[HSE06] HLiNb₂O₄ [R3̄m, rhombohedral]: calculated band gap Eg = 2.20 eV
[r²SCAN+rVV10] Mg2SeS [P-6m2]: cell volume per atom = 18.9 Å³ per atom
[r²SCAN+rVV10] Cs8PdI6 [Fm-3m], (311) surface: surface energy γ = 0.19 J/m2
[r2SCAN] F₂ORu [C2/c, monoclinic]: mass per unit volume = 5.17 g/cm3, decomposition energy (negative if stable) = 5 meV per atom, atomization energy per atom = 4.38 eV/atom
[r²SCAN+U] IrMo₂O₈Sc [C2/m, monoclinic]: ΔEf = -2.15 eV/atom
[r²SCANh] Ge₇N₃₂PbSr₃₂ [C2, monoclinic]: cell volume per atom = 18.3 Å³ per atom
[r2SCAN] Mg₃Ni₄O₂₄ScTi₈ [R3, rhombohedral], neutral Vac_O center, O-rich: formation energy E_f = 5.74 eV
[r2SCAN] BeC₂N₄Zn(110) [I2₁2₁2₁, orthorhombic]: VBM depth below vacuum = 6.73 eV
[PBEsol] CaHf₈N₂₇Nb₆Zr₁₂ [Fm3̄m, cubic]: mass per unit volume = 9.42 g/cm3, decomposition energy (negative if stable) = 46 meV per atom, DOS at EF = 0.30 per eV per atom
[the study of doping limits (r²SCAN+rVV10, against HSE06's band edges)] ordered In₀.₅Ga₀.₅Te [R3m, rhombohedral]: p-type Fermi level limit above Ev = -0.87 eV, upper limit of the Fermi level under n-type doping, measured down from the CBM = -0.26 eV
[r2SCAN] BaNbO₆SrZr [F4̄3m, cubic]: cell volume per atom = 14.0 Å³ per atom
[r²SCAN+U] Ni₁₄O₅₆PaTlY₁₆ [C2/m, monoclinic]: mass per unit volume = 6.04 g/cm3, decomposition energy (negative if stable) = 92 meV per atom
[r2SCAN] Ru2VSi [Fm-3m] (remark: the magnetic order is undecided): maximum local magnetic moment = 0.94 μ_B, magnetisation μ0M = 0.00 T, unsigned degree of spin polarisation at EF = 0.00 %, energy gain of the FM state over the most stable alternative spin configuration = -3 meV per magnetic atom
[r²SCAN+rVV10] CsO₂Sc [C2/c, monoclinic]: bulk modulus = 24 GPa
[band alignment in G0W0 (on r²SCAN's bands)] BiZn7O3F13 [P-1], (4-10) surface (remark: about 0.6 eV less on a face of like energy): E_vac − E_VBM at the G0W0 level = 9.49 eV, depth of the G0W0 conduction band minimum below the vacuum level at the most stable surface = 6.65 eV
[r²SCAN+rVV10] LiCaSb [F-43m]: bulk modulus = 40 GPa
[HSE06] O3-NaRhO2 [R-3m]: calculated band gap Eg = 3.25 eV [experiment: band gap 1.8 eV (298 K, UV-vis diffuse reflectance)]
[r2SCAN] Pd8InB [P-31m]: cell volume per atom = 14.7 Å³ per atom
[HSE06] HfO₈Pb₃ [C2/c, monoclinic]: calculated lowest direct bandgap = 1.67 eV, calculated SOC-corrected band gap = 1.69 eV, mass per unit volume = 9.74 g/cm3, decomposition energy (negative if stable) = 22 meV per atom
[r2SCAN] CoPPt(210) [Pnma, orthorhombic], no spin: E_vac − EF = 5.15 eV
[r²SCAN+rVV10] AgNiO₄V [R3̄, rhombohedral]: ΔEf = -1.68 eV/atom
[r2SCAN] N₃TaTi₂ [P6₃/mmc, hexagonal]: bulk modulus = 317 GPa
[r2SCAN] Nb3O7 [C2/m] (remark: the magnetic order is undecided): magnetization M = 0.07 Bohr magnetons per atom
[HSE06] BiDy₃O₈Rb₄ [P6₃/mmc, hexagonal]: mass per unit volume = 6.96 g/cm3, decomposition energy (negative if stable) = 55 meV per atom
[r²SCAN+U] Sr7Cu16SnO24 [Pmm2]: mass per unit volume = 5.52 g/cm3, decomposition energy (negative if stable) = 83 meV per atom
[r²SCAN+rVV10] Ra2As [P-3m1], (01-13) surface: surface energy γ = 0.32 J/m2
[r2SCAN] Ca₆Nb₁₆O₃₂RbTl [P2, monoclinic]: cell volume per atom = 13.2 Å³ per atom
[r²SCAN+rVV10] Ba₂Se₃Zn(001) [Pnma, orthorhombic]: surface energy γ = 0.56 J/m2
[r2SCAN] Fe₃Si₅Y₂ [P4/mnc, tetragonal]: maximum local magnetic moment = 0.92 μ_B, magnetisation μ0M = 0.00 T, unsigned degree of spin polarisation at EF = 0.00 %, energy gain of the FM state over the most stable alternative spin configuration = -12 meV per magnetic atom
[r2SCAN] Hf₂O₈SnTi [P2, monoclinic]: magnetization M = 0.00 Bohr magnetons per atom
[HSE06] Na₅S₆SbSe₂W [Pm, monoclinic]: calculated lowest direct bandgap = 2.37 eV
[r2SCAN] Ni4Si7P [P-43m]: cell volume per atom = 13.1 Å³ per atom